Simulation summary

formula; space group; experimental value; method; result
alpha-BeO; -; band gap 10.6 eV (wurtzite); GW (G0W0 from PBEsol); calculated band gap 10.1 eV
Nb2Mo; P-3m1, No. 164; -; PET-OMAD-S (machine-learned potential); volume 17 Å³/atom